First-principles data

anatase titania (space group I4_1/amd), ε_biax = +2% in the (001) plane, all other strains zero by PBEsol+D3(BJ) → static permittivity 92 [expt.: unstrained TiO2 (anatase, I41/amd): static permittivity = 31 (average over directions)]
AlP (space group R-3m), on the lattice of GaP by DFT-PBE (remark: doubtful) → static permittivity 13 [expt.: unstrained AlP (zincblende, F-43m): static permittivity = 9.8 (298 K)]
indium orthovanadate (space group I4_1/amd) by DFT-PBEsol → static permittivity 21
barium calcium tungsten oxide (space group I4/m), ε_biax = +2.4% in the (110) plane by DFT-PBEsol → static permittivity 31
magnesium metatitanate (space group P4mm) by DFT-PBE → static permittivity 12 [expt.: MgTiO3 (R-3): static permittivity = 17]
β-trisilicon tetranitride (space group P6_3/m), at 6 GPa by DFT-PBEsol → static permittivity 8 [expt.: Si3N4 (β, P63/m) at ambient pressure: static permittivity = 9.12 (at 10 GHz)]
Mg2SSe (space group R3m) by DFT-r2SCAN → static permittivity 7
germanium oxide (space group I4_1/amd) by DFT-PBEsol → static permittivity 12 [expt.: GeO2 (phase not stated): static permittivity = 7.44 (in the basal plane, 298 K, infrared)]
silicon dioxide (space group I4_1/amd) by DFT-PBEsol → static permittivity 9 [expt.: SiO2 (amorphous, silica glass): static permittivity = 3.8 (298 K)]
gamma-cuprous iodide, at 2 GPa by DFT-PBE (remark: doubtful) → static permittivity 8 [expt.: CuI (F-43m) at ambient pressure: static permittivity = 6.5 (experimental value quoted from Hanson et al.)]
InN4ScY2 (space group P2/m), ε_biax = -1.6% in the (001) plane by DFT-PBEsol (remark: doubtful) → static permittivity 54
antifluorite dilithium telluride (space group Fm-3m), under uniaxial strain of -4.5% in the [001] direction by DFT-PBE → static permittivity 8
matlockite (ClFPb), at 2 GPa by DFT-PBEsol (remark: doubtful) → static permittivity 29
Ba2O6TiZr (space group Fm-3m) by DFT-PBE (remark: doubtful) → static permittivity 272
orthorhombic perovskite sodium tantalum oxide (space group Pnma), at 4 GPa by DFT-PBEsol → static permittivity 97 [expt.: NaTaO3 (Pnma) at ambient pressure: static permittivity = 113.8 (polycrystal, microwave measurement at 3.52 GHz)]
glaserite K3NaO8S2, at 5 GPa by DFT-PBEsol → static permittivity 6